First-principles data

| Compound | Symmetry | System | experiment | Method | Remark | Result |
|---|---|---|---|---|---|---|
| As2 Ca1 Cu4 | R-3m, rhombohedral | +2.4% shear strain between [11-20] and [1-100] | - | LDA | - | average DOS within approximately ±0.2 eV of the Fermi level 0.200 states/eV per atom |
| Ca1 Ge2 O6 Pb1 | Fm-3m, cubic | - | - | MS2 | doubtful: the gap is so narrow that the bands may be crossed or inverted | calculated direct band gap 0.553 eV |
| hexagonal Mg2Ni | - | - | volume = 17.17 Å³/atom (diffraction) | r2SCAN | - | cell volume per atom 16.6 Å3/atom |
| Br1 Cl14 P3 | I4/m, tetragonal | - | - | SCAN+rVV10 | doubtful: it includes the strain energy of another functional's geometry | formation energy per atom -0.79 eV per atom |
| Al1 P1 Se2 Te2 | P1, triclinic | - | - | r2SCAN | - | cell volume per atom 30.6 Å3/atom |
| Cu3 Fe4 Pt2 | Imm2, orthorhombic | - | - | r2SCAN | - | net magnetization 1.41 Bohr magnetons per atom |
| Cu1 Hf1 Ir1 | Cmcm, orthorhombic | - | - | rev-vdW-DF2 | - | average DOS within approximately ±0.2 eV of the Fermi level 0.559 states/eV per atom |
| ordered Mg0.2Hg0.8Se0.2Te0.8 | Imm2, orthorhombic | - | - | PET-OMat-S (machine-learned potential) | - | cell volume per atom 34.9 Å3/atom |
| Cr1 N3 Nb1 V1 | I4mm, tetragonal | - | - | PBEsol | doubtful | cell volume per atom 9.3 Å3/atom |
| SnNi4S4 | I-42m | - | - | PET-OMat-S (machine-learned potential) | - | lowest zone-center optical phonon frequency (negative if imaginary) 20.75 cm-1 |
| PbCN2 | P63/mmc | - | PbCN2 (Pnma): density = 6.6 g/cm³ (293 K) | r2SCAN | - | unit-cell edge length a 3.976 Å; lattice parameter c 10.18 Å; density 5.890 g/cm³; mean nearest-neighbour distance 1.586 Å |
| iron(II) sulfide | P-6m2, hexagonal | at 3 GPa | FeS (NiAs type, P63/mmc) at ambient pressure: magnetic anisotropy constant = 0.01 MJ/m³; FeS (hexagonal) at ambient pressure: ordered moment = 4 μB (for Fe, neutron diffraction) | LDA | not the ground state | average DOS within approximately ±0.2 eV of the Fermi level 1.041 states/eV per atom; average v_F 2.311 10⁵ m/s; spin polarisation near the Fermi level -48.21 %; maximum local spin moment 1.611 Bohr magnetons; magnetocrystalline anisotropy energy E_MCA (positive favors an easy axis) 0.385 meV per atom; MAE per unit volume (positive for easy-axis anisotropy) 5.196 MJ/m³ |